Calculations on hawleyite (cadmium monosulfide) with SevenNet-0 (machine-learned potential) yield a Voigt–Reuss–Hill shear modulus of 10.72 GPa, an E_Hill of 30.05 GPa, an elastic stiffness constant C11 of 57.54 GPa, an elastic stiffness constant C12 of 47.66 GPa and an elastic stiffness constant C44 of 17.87 GPa. In experiments on CdS (P63mc), the Young's modulus is 45 GPa. In experiments on CdS (hexagonal, P63mc), the shear modulus is 15 GPa (polycrystal, 293 K).

With GGA-PBEsol, we obtain for SnCN2H5I2Br in Pm a theoretical band gap E_g of 0.42 eV.

Calculations on the (110) surface of L10 NiCu (slab thickness = 14.0 Å) with GGA-PBEsol yield a mean nearest-neighbor separation of 2.450 Å, a slab thickness between the outermost nuclei of 12.26 Å and a shortest nearest-neighbor distance of 2.407 Å.

With LDA, we obtain for wurtzite indium monoantimonide in P63mc, no. 186 a ΔE_f of -0.08 eV/atom. Experimentally, InSb (F-43m) has a formation enthalpy of -0.158 eV/atom.

Calculations on the (010) surface of SnPbSi3CGe4 in Cm, no. 8 (slab thickness = 7.8 Å) with GGA-PBE yield a workfunction of 4.23 eV.

With r2SCAN+rVV10, we obtain for LaPtGe in I41md, no. 109 a DOS near E_F (about ±0.2 eV) of 0.566 states/eV per atom.

Calculations on the (11-20) surface of SnCdSeTe in R3m (4.3 Å film) with GGA-PBEsol yield an EA of 3.68 eV.

With LDA, we obtain for the (001) surface of face-centered tetragonal indium metal (slab thickness = 9.1 Å) (remark: doubtful: it includes the strain energy of another functional's geometry) a surface energy per unit area of 0.64 J/m2. When In (I4/mmm) is measured, the mean surface energy is 0.6 J/m².

With GGA-PBEsol, we obtain for the (100) surface of Cd3SeS2 in Imm2, no. 44 (slab thickness = 10.4 Å) a surface energy per unit area of 0.40 J/m2.

Calculations on the (110) surface of RuNiSi2 in P4/mmm, no. 123 (slab thickness = 4.1 Å) with r²SCAN (remark: doubtful: it includes the strain energy of another functional's geometry) yield a surface energy per unit area of 1.17 J/m2.

Calculations on gamma-In2S3 in P-3m1 with PET-OMAD-S+D3(BJ) (machine-learned potential) yield a volume per atom of 21.2 Å³ per atom. In experiments on In2S3 (R-3c), the volume is 21.83 Å³/atom (diffraction).

With GGA-PBE, we obtain for the (110) surface of CuAu-type NaBi (slab thickness = 9.6 Å) a surface energy per unit area of 0.32 J/m2.

With PET-OMAD-S (machine-learned potential), we obtain for SnGeSTe in R3m a bulk modulus B_0 of 41 GPa.

Calculations on CdHgSSe in Pmm2, no. 25 with HSE03 yield a theoretical gap between the highest occupied and lowest unoccupied levels of 0.590 eV.

Calculations on the (11-20) surface of alpha-alane (aluminum trihydride) (slab thickness = 4.5 Å) with GGA-PBE yield a surface energy per unit area of 0.54 J/m2.

Calculations on the (100) surface of monoclinic gallium sesquioxide (slab thickness = 11.9 Å) with GGA-PBE (remark: doubtful: it includes the strain energy of another functional's geometry) yield a surface energy per unit area of 0.50 J/m2.

Calculations on a neutral Mg vacancy in MgCd2ZnS4 in Pm (under -1.2% of biaxial strain in the (001) plane ({10-10} on the underlying hexagonal axes), 32-atom cell) with r²SCAN (remark: doubtful: the moment doesn't fit the electron count, so bands are partly filled on this k-mesh) yield a cell spin magnetic moment of 1.779 μ_B and a largest on-site spin moment of 0.218 μ_B.

Calculations on Mo3SSe4Te in Cm, no. 8 with PET-OMat-S+D3(BJ) (machine-learned potential) yield a lowest optical phonon frequency at Γ (imaginary shown as negative) of 83.00 cm⁻¹.

Calculations on the (110) surface of chalcopyrite silver gallium disulfide (slab thickness = 10.2 Å) with GGA-PBE yield an EA of 4.36 eV.

Calculations on the (010) surface of GdYGe2 in Amm2, no. 38 (slab thickness = 4.3 Å) with r²SCAN yield a surface energy per unit area of 1.69 J/m2.

Calculations on the (10-11) surface of Sn4As3 in R-3m (10.6 Å film) with GGA-PBEsol yield a mean nearest-neighbor separation of 2.745 Å, a slab thickness between the outermost nuclei of 9.840 Å and a shortest nearest-neighbor distance of 2.696 Å.

Calculations on a (11-20) film of GaAlN2 (about 8 Å thick, with B for the outermost Ga) with GGA-PBE yield an ionization energy of 5.29 eV.

With PBE+D3(BJ), we obtain for a freestanding sheet of Mg2SiSe6S in R3, no. 146 (2-layer-thick film) an energy of cleavage of 0.36 J/m2.

Calculations on Na2ZnGeO4 in C2/m, no. 12 with GGA-PBE yield a Voigt–Reuss–Hill shear modulus of 61.86 GPa, an E_Hill of 156.3 GPa, a Poisson's ratio ν_H in the Hill approximation of 0.263, a speed of sound (longitudinal, polycrystalline) of 6.354 km s⁻¹ and a polycrystalline shear wave velocity of 3.604 km s⁻¹.

Calculations on the Bi_Te defect (site 1 of 3) in WMoSTe3 in P-3m1, no. 164 (1/18 substitution) with rev-vdW-DF2 yield a unit-cell parameter a of 3.433 Å, a length of lattice vector c of 27.51 Å, a mean distance between the dopant and its 3 nearest neighbours of 2.883 Å and a ΔV/V (per-atom volumes) of 0.042 %.

Calculations on the (10-11) surface of ilmenite-type zinc tin trioxide (slab thickness = 8.8 Å) with HSE06@PBE yield an ionization energy of 8.24 eV.

Calculations on the (001) surface of monoclinic nickel diphosphide (slab thickness = 14.5 Å) with GGA-PBEsol yield a surface energy per unit area of 1.83 J/m2.

With GGA-PBE, we obtain for the neutral v_Si defect in β-trisilicon tetranitride (28-site supercell) (remark: doubtful) a cell spin magnetic moment of 3.999 μ_B and a largest on-site spin moment of 0.620 μ_B.

With r2SCAN+rVV10, we obtain for a freestanding sheet of B6C3Se2S (remark: doubtful: it includes the strain energy of another functional's geometry) an alloy formation energy referenced to the corresponding B2CSe and B2CS sheets of -10.52 meV atom⁻¹.

Calculations on a neutral In vacancy in CuInSn2O6 in R3 (40-atom cell, from the pure elements) with r²SCAN (remark: doubtful: it includes the strain energy of another functional's geometry) yield a formation energy of 4.05 eV.

Calculations on the neutral v_Mg defect in MgZn2O3 in P63mc, no. 186 (36-site supercell) with GGA-PBE (remark: doubtful: the moment doesn't fit the electron count, so bands are partly filled on this k-mesh) yield a cell spin magnetic moment of 1.753 μ_B and a largest on-site spin moment of 0.304 μ_B.

With LDA, we obtain for a sheet of GeBi2Se2Te2 in R3m (1 layer) (remark: doubtful) an EA of 5.11 eV.